[PBE] CoNiSi4 (P4/mmm), (101) face, 12.3 Å film: mean density of states in a window of roughly ±0.2 eV centred on EF = 0.261 states/eV per atom
[HSE06@PBE] layered α-LiAlO2, (11-20) face, 14.0 Å film: CBM depth below vacuum = 1.89 eV
[MACE-MPA-0 (machine-learned potential)] SnSi2S3O3 (P1): bulk elastic modulus = 33 GPa
[PBE] TiNbCN (R3m): lattice parameter a = 3.087 Å, c-axis length = 15.26 Å, mass per unit volume = 6.598 g/cm3, average nearest-neighbor distance = 2.165 Å, shortest nearest-neighbor distance = 2.134 Å
[PBE+D3(BJ)] MoSTe (Cm), isolated sheet, 1 layer: average nearest-neighbor distance = 2.502 Å, vertical height h between the lowest and highest atoms = 3.723 Å, lattice parameter a = 3.324 Å, unit cell dimension b = 5.705 Å
[PBEsol] Sn2Ge3CSi4 (Cm): mean density of states in a window of roughly ±0.4 eV centred on EF = 0.117 states/eV per atom
[HSE06@PBE] BiSbTe3 (R3m), isolated sheet, 2 layers (remark: doubtful): CBM depth below vacuum = 4.24 eV
[PBEsol] metacinnabar (HgS), (110) face, 10.4 Å film: CBM depth below vacuum = 5.01 eV
[PBE+D3(BJ)] BiSbSe2I2 (Pmc21), isolated sheet, 2 layers: ionization potential = 6.03 eV
[PBE] Cd3S2Se (P3m1): formation energy = -0.62 eV/atom
[PBE] rammelsbergite (NiAs2), (100) face, 11.8 Å film (remark: doubtful: it includes the strain energy of another functional's geometry): surface energy γ = 1.17 J/m^2
[PBEsol] Pt3Pd3GeSi2 (Amm2): mean density of states in a window of roughly ±0.4 eV centred on EF = 0.208 states/eV per atom
[PET-OMat-S (machine-learned potential)] Ti2Cu (I4/mmm): formation energy = -0.12 eV/atom [observed: formation enthalpy = -24.6 kJ/mol (calorimetry)]
[PBE] Ta3S4 (C2/m): mean density of states in a window of roughly ±0.4 eV centred on EF = 0.434 states/eV per atom
[optB88-vdW] η-AuSn4 (Ccce), (001) surface, 13.1 Å film: work function = 4.46 eV
[PBE] MgCd4O5 (Cm) (remark: doubtful: it includes the strain energy of another functional's geometry): formation energy = -1.30 eV/atom
[PBE] Ta2NbC3 (Immm), (001) surface, 14.3 Å film: work function = 4.11 eV
[PBE] Ga3PAs2 (P3m1), (11-20) surface, 7.9 Å film: computed minimum direct band gap = 1.543 eV
[PBE] SnGe (Pmma), (001) surface, 12.5 Å film, hydrogen-capped: work function = 4.62 eV
[BLYP] Fe2CoNi (P4/mmm), (110) face, 6.0 Å film: computed band gap Eg = 0.00 eV
[r2SCAN+D3(BJ)] WMoN2 (P-3m1), (10-10) face, 7.3 Å film: mean density of states in a window of roughly ±0.2 eV centred on EF = 0.355 states/eV per atom
[GLLB-SC] SnGeSc2Sb2S8 (C222): computed band gap Eg = 0.43 eV
[PW91] Zr2NiPdSn2 (P-4m2): mean atomic volume = 20.6 Å³ per atom
[PBEsol] KCuH3 (I4/mcm), Rb on the K site, 1 in 8: energy of substitution = 0.14 eV